Computed values

Q: What does LAK give for nitrogen-site oxygen in Ti2CN (I41/amd, #141) (substituted fraction x = 1/8)?
A: The density of states N(E) averaged over approximately E_F ± 0.4 eV is 0.293 states/eV per atom.

Task: estimate the PBEsol result for cobalt-site nickel (6-fold site) in Co3Al2GeO8 (Imm2, #44) (substituted fraction x = 1/6).
Answer: density of states N(E) averaged over approximately E_F ± 0.4 eV 0.386 states/eV per atom, DOS spin polarization near E_F 9.83 %, total spin moment per cell 1.336 Bohr magnetons and largest local magnetic moment (spin contribution) 2.171 Bohr magnetons

Q: What does PBE give for neutral oxygen at an interstitial site in L12 TiPd3 (cell size N_atoms = 32)?
A: The density of states N(E) averaged over approximately E_F ± 0.4 eV is 0.377 states/eV per atom.

Q: What does LDA give for P substituting for Si (next to 3 C) in Si3C (R-3m) (4.17% P)?
A: The density of states N(E) averaged over approximately E_F ± 0.4 eV is 0.251 states/eV per atom.

Q: What does r2SCAN give for indium-site zinc (next to 1 Au, 10 Co and 3 In) in Co7AuIn4 (P2/m, #10) (substituted fraction x = 1/8)?
A: The density of states N(E) averaged over approximately E_F ± 0.4 eV is 0.645 states/eV per atom, the DOS spin polarization near E_F is -52.16 %, the total spin moment per cell is 22.09 Bohr magnetons and the largest local magnetic moment (spin contribution) is 2.189 Bohr magnetons.

Task: estimate the r2SCAN result for NiFe (C2, #5).
Answer: density of states N(E) averaged over approximately E_F ± 0.4 eV 0.655 states/eV per atom, DOS spin polarization near E_F -59.23 % and largest local magnetic moment (spin contribution) 3.000 Bohr magnetons
In the lab, NiFe (alloy, Fm-3m) shows an ordered moment of 2.6 μB (for Fe, neutron diffuse scattering).

Task: estimate the PBE result for a neutral germanium antisite on the silicon site in Sn2GeSi (P3m1, #156) (cell size N_atoms = 36).
Answer: density of states N(E) averaged over approximately E_F ± 0.4 eV 0.262 states/eV per atom

Task: estimate the PBEsol result for niobium-site tantalum (site 2 of 2) in Nb2Si3C5 (R3m, #160) (25% Ta doping).
Answer: density of states N(E) averaged over approximately E_F ± 0.4 eV 0.342 states/eV per atom

Task: estimate the PBE result for aluminum-site zinc in YIrAl (Imma, #74) (8.33% Zn doping).
Answer: density of states N(E) averaged over approximately E_F ± 0.4 eV 0.622 states/eV per atom

Q: What does vdW-DF give for TiNb2N3 (Cmcm)?
A: The density of states N(E) averaged over approximately E_F ± 0.4 eV is 0.388 states/eV per atom.

Task: estimate the r2SCAN result for the (11-20) surface of NiAs-type NiTe (P63/mmc) (4.0 Å film) (remark: doubtful).
Answer: density of states N(E) averaged over approximately E_F ± 0.4 eV 1.025 states/eV per atom

Q: What does PBE+D3(BJ) give for a neutral tellurium monovacancy (next to 3 Sb) in Hg2Sb2Te5 (P-3m1, #164) (cell size N_atoms = 36)?
A: The density of states N(E) averaged over approximately E_F ± 0.4 eV is 0.376 states/eV per atom.